DFT results

We ran optB88-vdW on the (110) surface of CrCo2Si in Fm-3m (7.9 Å film) and found that its calculated energy gap is 0.0 eV.
We ran GGA-PBE on corundum-type In2O3 in R-3c (remark: doubtful: it includes the strain energy of another functional's geometry) and found that its E$_{form}$ is -1.5 eV per atom. When it is measured, the formation enthalpy is -925.92 kJ/mol (α, 298 K).
We ran PBE+D3(BJ) on an isolated sheet of Sn$_2$GeSe$_6$ in C2/m (layer count 1) and found that its EA is 5.4 eV.
We ran r2SCAN+rVV10 on a neutral Nb vacancy defect ($\mathrm{Vac_{Nb}}$) (site 1 of 4) in Nb$_5$TaC$_6$ in P-6 (36-site supercell) and found that its DOS within ~0.4 eV of E$_F$ is 0.362 states/eV per atom.
When Se on the Br site ($\mathrm{Se_{Br}}$) in antifluorite potassium hexabromoplatinate(IV) (on 1 of 24 sublattice sites) is calculated with GGA-PBE, the net spin magnetisation per cell is 1.001 μ_B and the maximum local spin moment is 0.835 μ_B.
When ZrSSe in P6$_3$mc is calculated with PBE+D3(BJ), the a is 3.599 Å, the unit cell dimension c is 12.19 Å, the density is 4.911 g/cm^3, the average nearest-neighbor distance is 2.610 Å and the mean interlayer distance is 6.096 Å.
We ran GGA-PBEsol on a (101) slab of germanium dioxide (approximately 7 Å thick, with S on the outermost O sites) and found that its E$_{vac}$ − E$_{VBM}$ is 6.3 eV.
When a (100) slab of ordered Sn$_{0.5}$Ge$_{0.5}$O$_2$ in Cmmm (12.9 Å thick film) is calculated with PBE+D3 (remark: doubtful: it includes the strain energy of another functional's geometry), the γ$_{surf}$ is 1.2 J/m2.
We ran GGA-PBE on a neutral P vacancy defect ($\mathrm{Vac_{P}}$) (site 1 of 2) in MgP$_2$Mo$_2$O$_{10}$ in P1 (30-site supercell) and found that its mean outward NN displacement Δr around the defect is 0.295 Å and its maximum change in position of a host atom is 0.518 Å.
When a (010) slab of Al$_6$Ni$_3$CoRu$_2$ in Cmmm (18.7 Å thick film) is calculated with GGA-PBEsol (remark: doubtful: it includes the strain energy of another functional's geometry), the γ$_{surf}$ is 2.2 J/m2.
When a (11-20) slab of BeZrSi in P6$_3$/mmc (9.3 Å thick film) is calculated with LDA, the work function Φ is 4.4 eV.
When HgCd$_3$SeTe$_3$ in R3m is calculated with Stillinger-Weber (force field), the mean atomic volume is 32 Å^3/atom.
We ran PET-OMat-S (machine-learned potential) on Sn$_2$Ag$_2$Au$_3$Cu in Pn-3m (remark: doubtful: the cell and its end members may not have kept one structure) and found that its ΔE$_{mix}$ vs. Fm-3m Cu$_2$AgSn and Fm-3m Au$_2$AgSn is 23.91 meV per atom.
When MgK$_2$H$_2$F$_2$ in I4/mmm is calculated with GGA-PBEsol, the bulk elastic modulus is 34 GPa.
We ran r2SCAN+D4 on the (100) surface of Ga3NAs2 in Imm2 (3.7 Å film) and found that its E$_{vac}$ − E$_{VBM}$ is 5.7 eV.
We ran GGA-PBE on a (110) slab of chalcopyrite silver aluminum selenide (6.4 Å thick film) and found that its EA is 4.3 eV.
We ran PBE+D3(BJ) on a sheet of beta-PbO in Pbcm (1 layer) and found that its EA is 2.0 eV.
When a neutral Ga vacancy defect ($\mathrm{Vac_{Ga}}$) (next to 4 As) in Al$_2$Ga$_2$As$_3$Sb in R3m (32-atom supercell, referenced to the pure elements) is calculated with GGA-PBEsol, the formation enthalpy is 2.8 eV.
When a neutral Hf vacancy defect ($\mathrm{Vac_{Hf}}$) in ordered Hf$_{0.5}$Ti$_{0.5}$O$_2$ in I-4m2 (30-site supercell) is calculated with r2SCAN+rVV10, the net spin magnetisation per cell is 4 μ_B and the maximum local spin moment is 1.149 μ_B.
When an isolated sheet of BiSb$_3$Te$_4$Se$_2$ is calculated with LDA (remark: doubtful), the E$_{vac}$ − E$_{VBM}$ is 5.4 eV.
We ran GGA-PBEsol on WTaGeSi$_3$ in Amm2 and found that its mean atomic volume is 14 Å^3/atom.
When Zr$_2$O$_2$TeS in P2$_1$ is calculated with MACE-MPA-0 (machine-learned potential), the transverse elastic wave velocity in the polycrystal is 2.297 km s⁻¹ and the Debye temperature (elastic) is 300.7 K.
We ran PET-MAD-S 1.6 (machine-learned potential) on ε-SnAg$_3$ in Pmmn and found that its E$_{form}$ is 0.0 eV per atom. In experiments on it, the formation enthalpy is -18.76 kJ/mol (298.15 K, solid-state EMF at 327-427 K).
We ran PBE+D3(BJ) on an isolated sheet of ordered Sb$_2$Se$_{1.5}$Te$_{1.5}$ in Pm (2 monolayers) and found that its average nearest-neighbor distance is 2.915 Å, its vertical distance between the top and bottom atoms is 17.02 Å and its mean interlayer distance is 9.747 Å.